DFT results

* MnRuCl6 (space group R3): r²SCAN+U+rVV10 volume 23.3 Å3/atom
* rhombohedral nickel subsulfide: r2SCAN crystallographic density Dx 6.07 g cm⁻³, energy above the convex hull of competing phases -47 meV per atom, cohesive energy per atom 4.41 eV/atom, electronic density of states at the Fermi level N(EF) 0.40 per eV per atom; vs measured: density = 5.82 g/cm³ (heazlewoodite), cohesive energy = 4.3 eV per atom
* pyrite-type osmium ditelluride: r2SCAN crystallographic density Dx 11.07 g cm⁻³, energy above the convex hull of competing phases 15 meV per atom, cohesive energy per atom 4.35 eV/atom, electronic density of states at the Fermi level N(EF) 0.02 per eV per atom
* Al2Na2O7Sb2 (space group P321): PBE computed smallest direct gap 3.40 eV
* BaK2S2 (space group P-3m1): r2SCAN net magnetization 0.00 μ_B/atom
* Heusler Pt2ScSn: r2SCAN net magnetization 0.00 μ_B/atom
* VOF (vanadium(III) oxyfluoride) (space group Pmmn): r²SCAN+rVV10 crystallographic density Dx 4.44 g cm⁻³, cohesive energy per atom 5.81 eV/atom; vs measured: VOF (rutile, P42/mnm): density = 4.41 g/cm³ (X-ray density, X-ray cell)
* IrMo6 (space group R-3): r2SCAN ΔHf 0.01 eV/atom
* Co2HIrV (space group P42/mmc): r2SCAN magnetocrystalline anisotropy field from self-consistent r2SCAN calculations 17.5 T, dimensionless magnetic hardness calculated self-consistently with r²SCAN 6.51, theoretical limit of the maximum energy product (self-consistent r2SCAN) 8 kJ/m³, r2SCAN saturation magnetization μ_0M_s 0.21 T
* LaNSZn (space group R3m): r²SCAN+rVV10 volume 23.3 Å3/atom
* TlSbF6 (thallium hexafluoroantimonate) (space group R-3): r2SCAN crystallographic density Dx 5.66 g cm⁻³, energy above the convex hull of competing phases -169 meV per atom, cohesive energy per atom 3.71 eV/atom
* a-type KCuF3 (space group I4/mcm): HSE06 volume 13.8 Å3/atom; vs measured: volume = 13.49 Å³/atom (diffraction)
* MnFe2O2F4 (space group P42/mnm): r²SCAN+U crystallographic density Dx 4.39 g cm⁻³, energy above the convex hull of competing phases 42 meV per atom
* FeCrO4(OH) (space group C2/c): r²SCAN+U net magnetization 0.00 μ_B/atom
* PdAsS (space group C2/c): r²SCAN+rVV10 net magnetization 0.00 μ_B/atom
* B2BeCo3Ti3 (space group P-62m): r2SCAN maximum local magnetic moment 0.95 μB, μ_0M_s 0.07 T, abs(P(EF)) 35 %, lowest energy among non-FM spin configurations, referenced to FM -31.8 meV per magnetic atom
* CoLi2Te2 (space group Pmma): r2SCAN volume 25.1 Å3/atom
* AsBeGaTe (space group P1): r2SCAN ΔHf -0.44 eV/atom
* B2C2Pr (space group P4/mbm): r2SCAN (remark: 4f moments left out) net magnetization 0.00 μ_B/atom
* Fe6NiPd (space group R-3m): r2SCAN maximum local magnetic moment 3.12 μB, μ_0M_s 2.22 T, abs(P(EF)) 60 %, lowest energy among non-FM spin configurations, referenced to FM 78 meV per magnetic atom
* Ti3N4 (space group P2/c): r2SCAN volume 10.6 Å3/atom
* B16Ca3MgO28 (space group Pm): r2SCAN crystallographic density Dx 3.29 g cm⁻³, cohesive energy per atom 6.63 eV/atom
* CaPb3Se4 (space group Pm-3m): r²SCAN+rVV10 ΔHf -1.07 eV/atom
* Cl4Cs3Mn (space group R-3m): r²SCAN+U net magnetization 0.00 μ_B/atom